DFT results

1. monoclinic Ag4MnSeO6 (space group C2/c): r²SCAN largest spin moment on one atom 3.680 μB
2. orthorhombic V3ZnO6 (space group Cmmm): PBE+U largest spin moment on one atom 2.280 μB
3. tetragonal La2Co2Pt4P3 (space group I41/amd): GGA-PBE largest spin moment on one atom 1.160 μB
4. Cr3ZnInO8 (space group P63mc): r²SCAN largest spin moment on one atom 2.480 μB
5. rock-salt neodymium monosulfide, uniaxial strain ∥ [001]: -1.2%: HSE largest spin moment on one atom 3.037 μB
6. rhombohedral KV4Ni3O12 (space group R-3): r²SCAN largest spin moment on one atom 1.630 μB
7. trigonal VNb3S4Se4 (space group P-3m1), -2% isotropic strain within the (0001) plane: PBE+D3(BJ) (remark: doubtful) largest spin moment on one atom 0.501 μB
8. trigonal Nd2S2Te (space group P-3m1): r²SCAN (remark: doubtful: the cell isn't fully relaxed) largest spin moment on one atom 2.717 μB
9. orthorhombic Pd2NiCd (space group Pmm2), ferromagnetic: TPSS largest spin moment on one atom 0.301 μB
10. trigonal KMgNiO6I (space group P312), +3.6% isotropic strain within the (0001) plane: HSEsol largest spin moment on one atom 1.712 μB
11. ilmenite-type MnCoO3: PBE+U largest spin moment on one atom 3.514 μB
12. thortveitite-type manganese pyrovanadate, +2% isotropic strain within the (100) plane: B3LYP largest spin moment on one atom 4.440 μB; vs measured: unstrained Mn2V2O7 (alpha, triclinic, P-1): ordered moment = 5.19 μB (single crystal, for Mn, 4 K, single-crystal neutron diffraction refinement)
13. hexagonal Y2Mn12GaGe11 (space group P6mm): GGA-PBE largest spin moment on one atom 2.100 μB
14. monoclinic FeZnO2 (space group C2/m): revPBE (remark: not the ground state) largest spin moment on one atom 3.598 μB
15. NbTiS4, 2D sheet: RPBE largest spin moment on one atom 0.327 μB
16. rhombohedral La2CrNiO6 (space group R-3): r²SCAN largest spin moment on one atom 1.910 μB
17. lithium niobate-type TiFeO3: LAK largest spin moment on one atom 3.799 μB; vs measured: TiFeO3 (R-3): ordered moment = 4 μB (for Fe, approximate, neutron diffraction)
18. FeSbS4 (space group Cmmm): DFT-LDA largest spin moment on one atom 1.748 μB
19. rhombohedral CdCu3SnSiO8 (space group R3m), -3% biaxial strain parallel to (0001), zero out-of-plane strain: GGA-PBEsol largest spin moment on one atom 0.605 μB, mean in-plane stress, positive in tension -11.14 GPa
20. Li2Ni2SbO6 (space group C2221): PBE+U largest spin moment on one atom 1.750 μB
21. rhombohedral Na2B2MnO6 (space group R-3): PBE+U largest spin moment on one atom 3.200 μB
22. tetragonal RbFe3F10 (space group I-42m): PBE+U largest spin moment on one atom 4.430 μB
23. monoclinic LiCoV3O8 (space group C2/m): r²SCAN largest spin moment on one atom 2.620 μB
24. triclinic Na2Mn3O7 (space group P-1): r²SCAN largest spin moment on one atom 2.920 μB